Simulation summary

Crystal & Space group & Case & Theory & Remark & Result & observed \\
\hline
ErAs contact to α-Ga2O3(0001) & - & - & r²SCAN & - & specific interface energy γi -2.48 J/m^2 & - \\
Mn2SrRb3F9 & P-3m1 & - & r²SCAN+SOC & - & Mn orbital magnetic moment (spin quantization axis along c) 0.002 μ_B; orbital moment of Mn for a-axis magnetisation 0.002 μ_B & - \\
ZnZrNb2O8 & P2 & - & r²SCAN & - & effective mass of the hole polaron 11 m_e & - \\
VGaF4 & C2/c & - & r²SCAN+SOC & - & V orbital moment for magnetization along [1 0 −0.05] -0.041 μ_B & - \\
amorphous Zr2Al2O7 & - & Co interstitial, mean across sites & r²SCAN & the same calculation in HSE06 failed its lab check; a learned potential made the glass & (4+/2+) thermodynamic transition level above the valence band edge 0.24 eV & - \\
alpha-Al2O3 & R-3c & Re on Al's site & r²SCAN with HSE06 band edges & - & (1+/0) thermodynamic transition level above the valence band edge 4.92 eV; (1+/0) thermodynamic transition level below the conduction band edge 3.18 eV; (0/1−) thermodynamic transition level above the valence band edge 6.19 eV; (0/1−) thermodynamic transition level below the conduction band edge 1.91 eV; (1−/2−) thermodynamic transition level above the valence band edge 7.21 eV; (1−/2−) thermodynamic transition level below the conduction band edge 0.89 eV & - \\
Ba5Sb & P4/mmm & - & r²SCAN & - & computed fundamental gap including spin–orbit effects 0.00 eV & - \\
TiMg3SrN4 & I41/a & Ti-site Nb & r²SCAN with HSE06 band edges & - & classical activation barrier to radiationless hole capture at a centre of charge 0 1.61 eV & - \\
Tb5Au2Sb & I4/mcm & 197Au Mössbauer spectrum & r²SCAN & - & Au quadrupole splitting -1.76 mm/s; principal component of the electric field gradient at the gold site -15.0 ×10²¹ V/m²; η of the EFG at Au 0.81 & - \\
BiLi6KO6 & R-3m & p-type conduction & HSE06+SOC & - & maximum power factor per unit relaxation time (PF/τ) at 300 K 38 ×10¹⁰ W/(m K² s); maximum power factor per unit relaxation time (PF/τ) at 600 K 65 ×10¹⁰ W/(m K² s); maximum power factor per unit relaxation time (PF/τ) at 900 K 77 ×10¹⁰ W/(m K² s) & - \\
HgRb4Cl6 & R-3c & - & r²SCAN+rVV10 & - & principal component of the electric field gradient at the mercury site -0.071 ×10²¹ V/m²; η of the EFG at Hg 0.00; Hg NQCC (absolute value) 0.663 MHz; highest ν_NQR(Hg) 0.331 MHz & - \\
anti-Ruddlesden–Popper Ca4Bi2O(001) grown on cubic Si(111) & - & - & r²SCAN+rVV10 with HSE06 band edges & this method missed its lab check & valence band offset of Ca4Bi2O with respect to Si 0.39 eV; conduction band offset of Ca4Bi2O with respect to Si 0.12 eV & - \\
orthorhombic perovskite barium titanate & - & missing O atom, 4e site (0.5, 0.24, 0.27) & DD-RSH-CAM & further charges may be stable; By its imaginary polar vibration the perfect crystal would distort at 0 K, and these numbers are for the undistorted form & (2+/1+) thermodynamic transition level below the conduction band edge 1.09 eV & - \\
MgCuP & Pnma & O on P's site & HSE & - & (1+/0) thermodynamic transition level above the valence band edge 0.27 eV; (1+/0) thermodynamic transition level below the conduction band edge 0.23 eV; (0/1−) thermodynamic transition level above the valence band edge 0.36 eV; (0/1−) thermodynamic transition level below the conduction band edge 0.13 eV & - \\
C6H6KNaO7 & P-1 & p-type conduction & r²SCAN+SOC & - & maximum power factor per unit relaxation time (PF/τ) at 600 K 16 ×10¹⁰ W/(m K² s); maximum power factor per unit relaxation time (PF/τ) at 900 K 16 ×10¹⁰ W/(m K² s) & - \\
AgCa4 & I-42d & - & r²SCAN & - & ρλ product along the least favorable axis 30.1 ×10⁻¹⁶ Ω m²; transport spin polarization Pt 22 % & - \\
AuRb3Si4 & Pmmn & - & r²SCAN & - & principal component of the electric field gradient at the gold site -49.7 ×10²¹ V/m²; η of the EFG at Au 0.11; Au NQCC (absolute value) 658 MHz; highest ν_NQR(Au) 329 MHz & - \\
IrZnCl6 & C2 & - & r²SCAN & - & TC 140 K; spin stiffness D 444 meV Å²; magnetic exchange stiffness (Aex) 0.99 pJ/m & - \\
CsKBiF6 & P-31c & - & HSE & - & computed energy gap 1.58 eV & - \\
PtCdGeO5 & C2/c & Ge-site Sb, in equilibrium with the host's decomposition products & r²SCAN with HSE06 band edges & further charges may be stable & formation energy at the VBM for charge state +1 1.26 eV & - \\
CaB5O7F3 & Cmc21 & absolute temperature 600 K & r²SCAN & - & frequency at 50% cumulative lattice thermal conductivity 85 cm^-1; frequency at 90% cumulative lattice thermal conductivity 718 cm^-1 & - \\
Ti3MgLa2Ca2O12 & P1 & - & r²SCAN & - & electron-polaron mass m_pol 3.0 m_e & - \\
BiCuW2O8 & P-1 & - & GW (G0W0@r²SCAN) & - & computed direct band gap 2.45 eV; Z(VBM) 0.64; QP weight at the CBM 0.76; computed fundamental gap including spin–orbit effects 1.94 eV; computed minimum direct band gap with spin-orbit coupling 1.94 eV & smallest direct gap 1.95 eV (triclinic, powder, UV-vis absorption), smallest direct gap 1.97 eV (triclinic, powder, steady-state photoluminescence) \\
YFeRuSi2 & I-4m2 & - & r²SCAN+SOC & - & orbital moment of Fe for a-axis magnetisation 0.077 μ_B; orbital moment of Ru for a-axis magnetisation 0.003 μ_B & - \\